Simulation summary

crystal & symmetry & functional & cell volume per atom [Å³ per atom] & lab value \\
\hline
TaSi & Pnma & HSE12s+SOC & 15.1 & - \\
MoPd6Zn & P4/mmm & DFT (r2SCAN) & 14.7 & - \\
Pd3Pt3AlIn & C2/m & DFT (r2SCAN) & 15.4 & - \\
cadmium selenide & P42/mnm & PET-MAD-S 1.6 (machine-learned potential) & 30.3 & CdSe (P63mc): volume 28.05 Å³/atom (diffraction) \\
Sc2CS & P63/mmc & r2SCAN+rVV10 & 15.2 & - \\
TiAlCu3 & R3m & MACE-MPA-0 (machine-learned potential) & 13.6 & - \\
platinum & P63/mmc & MEAM (force field) & 15.0 & Pt (Fm-3m): volume 15.08 Å³/atom (diffraction) \\
MgIn2CuAl3Ge2 & Amm2 & PET-OMat-S (machine-learned potential) & 19.2 & - \\